Simulation summary

formula & space group & case & theory & remark & result & lab value \\
\hline
NbMoPt$_{2}$ & Pm & -2% biaxial strain in the (001) plane & r2SCAN meta-GGA & - & maximum first-shell Nb–neighbour separation r$_{max}$ 3.052 Å; (001) out-of-plane strain 3.652 % & - \\
Sn$_{2}$SSe & - & nanosheet & r2SCAN meta-GGA & - & electron affinity 3.2 eV & - \\
CdMg$_{4}$O$_{5}$ & I-4m2 & - & DFT (PBEsol) & - & static ε$_{r}$ 7 & - \\
K3TaO8 & I-42m & -1.5% biaxial strain in the (001) plane & r2SCAN+D3(BJ)-ATM & without LO-TO splitting & highest-frequency Γ mode without LO–TO splitting 907 1/cm & unstrained K3TaO8 (I-42m): highest zone-centre phonon 833 cm⁻¹ (powder, room-temperature Raman) \\
SnZnTe$_{2}$ & P-6m2 & - & rVV10 & - & theoretical band gap 0.3 eV & - \\
Ir$_{3}$Al & Pm-3m & on the lattice of Ir3In & r2SCAN meta-GGA & - & DOS near E$_{F}$ (about ±0.2 eV) 1.112 states/eV per atom; Fermi velocity averaged over the Fermi surface 3.119 10⁵ m/s & - \\
PtMn & R-3m & - & DFT (PBEsol) & not the ground state & V/N 14 A^3/atom & PtMn (P4/mmm): volume 13.79 Å³/atom (diffraction) \\
AgCuCl2 & P3m1 & -2.4% biaxial strain in the (0001) plane & GFN1-xTB (tight binding) & - & wavenumber of the lowest-lying optical phonon at the Brillouin zone centre (negative if imaginary) 41.07 1/cm & - \\
Pb3Zr2TiO9 & Amm2 & - & r2SCAN+rVV10 & - & m$_{e}$* 1.29 mₑ & - \\
NbAsO$_{5}$ & P4/nmm & - & DFT (PBE) & - & cell parameter a 6.767 Å; c lattice constant 4.150 Å; density 4.331 g/cc; average nearest-neighbour interatomic distance 1.724 Å; minimum first-shell distance around O 1.703 Å; maximum first-shell O–neighbour separation r$_{max}$ 1.776 Å & - \\
MgZnO$_{2}$ & Pmc2$_{1}$ & +1% uniaxial strain along [100] & AM05 & - & V/N 12 A^3/atom & - \\
MnSnCl$_{6}$ & R3 & - & rev-vdW-DF2 & - & V/N 25 A^3/atom & - \\
HfZrCuP & P2$_{1}$/m & - & DFT (PBEsol) & - & DOS near E$_{F}$ (about ±0.2 eV) 0.655 states/eV per atom & - \\
WHfSi2 & P-6m2 & on the lattice of WTiSi2 & DFT (PBE) & without LO-TO splitting & highest-frequency Γ mode without LO–TO splitting 441 1/cm & - \\
HfWO$_{4}$ & P4/mmm & - & DFT (PBE) & - & formation enthalpy -2.4 eV/atom & - \\
Sn$_{2}$HfS$_{6}$ & P-3m1 & -2% biaxial strain in the (0001) plane & HSE06@PBE & - & theoretical lowest direct bandgap 2.496 eV & - \\
orthorhombic perovskite BaTiO$_{3}$ & - & -0.8% biaxial strain in the (001) plane & DFT (PBEsol) & - & static ε$_{r}$ 120 & unstrained BaTiO3 (orthorhombic, Amm2): static permittivity 800 (213 to 268 K, approximate, below 1e8 Hz) \\
LaScIn2O6 & R32 & - & HSE06 hybrid DFT & - & theoretical band gap 4.3 eV & - \\
In$_{3}$GaSe$_{4}$ & - & nanosheet, +1% biaxial strain in its plane & DFT (PBEsol) & - & average nearest-neighbour interatomic distance 2.553 Å; z$_{max}$ − z$_{min}$ of the atomic positions 5.340 Å; minimum first-shell distance around In 2.627 Å; maximum first-shell In–neighbour separation r$_{max}$ 2.758 Å & - \\
SnTe & - & nanosheet & HSE06@PBE & doubtful: the k-points may have missed a band edge, or a crossing of bands & E$_{vac}$ − E$_{VBM}$ 4.1 eV & - \\
C & Fd-3m & - & HSE06 hybrid DFT & - & theoretical band gap 5.6 eV & band gap 5.47 eV (diamond II) \\
ZnSiN$_{2}$ & P-6m2 & - & SevenNet-0 (machine-learned potential) & - & isotropic shear modulus μ (Hill approximation) 49.77 GPa; polycrystalline Young's modulus (Hill) 137.5 GPa; single-crystal elastic constant C11 209.6 GPa; single-crystal elastic constant C12 170.6 GPa; single-crystal elastic constant C13 185.3 GPa; single-crystal elastic constant C33 257.9 GPa & - \\
PtTe & P6$_{3}$/mmc & - & DFT (PBEsol) & doubtful: it includes the strain energy of another functional's geometry & formation enthalpy -0.2 eV/atom & - \\
Mg$_{3}$HgZn$_{2}$O$_{6}$ & Cm & - & DFT (PBEsol) & - & cell parameter a 17.43 Å; unit cell dimension b 3.297 Å; c lattice constant 5.299 Å; density 5.457 g/cc; average nearest-neighbour interatomic distance 1.987 Å; angle between the a and c axes of the conventional cell 90.50 deg & - \\
magnesite (MgCO$_{3}$) & - & +3% biaxial strain in the (0001) plane & DFT (PBE) & - & V/N 10 A^3/atom & unstrained MgCO3 (R-3c): volume 9.31 Å³/atom (diffraction) \\
MgV$_{2}$O$_{4}$ & I4$_{1}$/amd & -0.5% biaxial strain in the (001) plane & DFT (PBEsol) & doubtful: differences from other cells or methods may come from unequal k-meshes, smearings or other settings & maximum site-projected spin moment 1.265 μB & unstrained MgV2O4 (I41/amd): ordered moment 0.7 μB (for V, neutron diffraction) \\
ZnSn3O4 & P4mm & - & DFT-LDA & - & m$_{e}$* 0.52 mₑ & - \\
AlN & F-43m & - & r2SCAN meta-GGA & - & theoretical band gap 3.9 eV & band gap 5.4 eV (zincblende, 0 K) \\
Sc$_{3}$LaB & Pm-3m & - & DFT (PBE) & - & DOS near E$_{F}$ (about ±0.2 eV) 1.402 states/eV per atom & - \\
Ga2AlP3 & I-4m2 & - & GW (G0W0 from PBE) & - & theoretical lowest direct bandgap 2.458 eV & - \\
Pb8SSe7 & Pmmm & - & DFT-LDA & - & isotropic shear modulus μ (Hill approximation) 33.36 GPa; polycrystalline Young's modulus (Hill) 84.74 GPa; ν$_{VRH}$ 0.270 & - \\
Mo$_{3}$NbO$_{8}$ & P2/m & - & PET-OMat-S (machine-learned potential) & without LO-TO splitting & highest-frequency Γ mode without LO–TO splitting 665 1/cm & - \\